DFT results

CaAgSeI (R-3m); PET-OMat-S+D3(BJ) (machine-learned potential); stiffness matrix element C44 11.25 GPa; isotropic Poisson ratio (VRH) 0.297
Sr2CdAs2 (Cmc21); HSE; volume 29.1 Å³/atom [lab value: volume 28.52 Å³/atom (150 K, diffraction)]
ordered Cd0.25Hg0.75S0.25Te0.75 (Amm2), +1.6% (001) biaxial strain; PET-OMAD-S (machine-learned potential); energy difference ΔE with respect to the unstrained lattice 1.370 meV per atom; mean in-plane normal stress in the tension-positive convention 0.422 GPa
CaCdCu4O6 (Pmm2), -3% (100) biaxial strain; r2SCAN+SOC; volume 11.5 Å³/atom
TlInCd2F4Cl2 (I4mm), external pressure of 2 GPa; evGW0@PBEsol; calculated Eg^dir 4.449 eV
ordered Mg0.5Zn0.5Hf0.25Zr1.75 (I4mm); r²SCAN; volume 21.7 Å³/atom
ordered Cs0.5Rb0.5Cl (P4/mmm); HSE06+BSE; n at 589 nm including e–h interaction 1.814
Au2AgSn (Pm); MACE-MPA-0 (machine-learned potential) (remark: doubtful); minimum optical phonon frequency ω_min at the Γ point (imaginary modes negative) 29.21 cm^-1